Computed values

trigonal NaTiS2 (sodium titanium disulfide) in P-3m1, #164 / r2SCAN / volume: 18.1 Å3/atom; vs expt.: NaTiS2 (R-3m): volume = 17.87 Å³/atom (diffraction)
tetragonal Mg5RhAg in P4/mmm, #123 / HSE12s / volume: 19.8 Å3/atom
IrTi7 in Fm-3m / r2SCAN / volume: 16.5 Å3/atom
Fe5Co2Pt in R3m, +1.5% biaxial strain in the (0001) plane / EAM (force field) / volume: 11.7 Å3/atom
cubic CdSnBi2 in Fm-3m, #225, at 1.5 GPa / PET-MAD-S 1.6 (machine-learned potential) / volume: 27.4 Å3/atom
Cr3Si-type Mo3Pt, at 10 GPa / EAM (force field) / volume: 15.5 Å3/atom; vs expt.: Mo3Pt (Pm-3n) at ambient pressure: volume = 15.50 Å³/atom (diffraction)
hexagonal KLuO2 in P63/mmc, #194, at 20 GPa / AM05 / volume: 12.9 Å3/atom
hexagonal Hf6Sb2As in P-62m, #189 / r2SCAN / volume: 20.9 Å3/atom
orthorhombic Rb2Ag2HfSe4 in C222, #21 / r2SCAN / volume: 30.3 Å3/atom
rhombohedral Pb6SnSTe6 in R3m, #160 / PBEsol / volume: 31.9 Å3/atom
orthorhombic PdAgCuS4 in Imma, #74, at 1.5 GPa / PBEsol / volume: 17.7 Å3/atom
trigonal Mo2CrTaN4 in P-3m1, #164 / r2SCAN / volume: 9.7 Å3/atom
white tin (tin), uniaxial strain ε = -1.2% along [001] / PBEsol / volume: 26.8 Å3/atom; vs expt.: unstrained Sn (I41/amd): volume = 27.06 Å³/atom (298 K, diffraction)
rhombohedral Sc4Pd2AgIn in R-3m, #166, (11-20) in-plane biaxial strain of +1% / r2SCAN / volume: 19.7 Å3/atom
tetragonal Pb2SnSTe2 in I4/mmm, #139 / HSE06 / volume: 31.5 Å3/atom
ZrTiAg8 in C2/m / HSE06 / volume: 17.8 Å3/atom